KNbTe2 (P63/mmc)
functional: r2SCAN meta-GGA
mean atomic volume: 28 Å^3/atom

wurtzite zinc selenide
functional: r2SCAN+rVV10
mean atomic volume: 22 Å^3/atom
lab value: volume = 22.39 Å³/atom (diffraction)

Cs2Ca4SiAs2 (P-3m1, #164)
functional: r2SCAN meta-GGA
mean atomic volume: 37 Å^3/atom

Ir5Si3 (Pbam)
functional: MS2
mean atomic volume: 13 Å^3/atom

CoIn2 (Fddd, #70)
functional: r2SCAN meta-GGA
mean atomic volume: 18 Å^3/atom
lab value: volume = 18.46 Å³/atom (diffraction)

Ti48SnSi15 (P-6m2, #187)
functional: r2SCAN meta-GGA
mean atomic volume: 16 Å^3/atom

AlRhTe4 (P2/m, #10)
functional: r2SCAN+D4
mean atomic volume: 25 Å^3/atom

Ni2SiO4 (Fd-3m)
functional: HSE06 hybrid DFT
mean atomic volume: 9 Å^3/atom
lab value: volume = 9.30 Å³/atom (296 K, diffraction)

Si7Se4S10 (Ibam, #72)
functional: r2SCAN+rVV10
mean atomic volume: 25 Å^3/atom

Sr7Mg5Si8O28 (P1)
functional: r2SCAN meta-GGA
mean atomic volume: 14 Å^3/atom

ScW2N4 (P-3m1, #164)
functional: r2SCAN meta-GGA
mean atomic volume: 11 Å^3/atom

BaSi2Te5 (Fd-3m, #227)
functional: r2SCAN meta-GGA
mean atomic volume: 37 Å^3/atom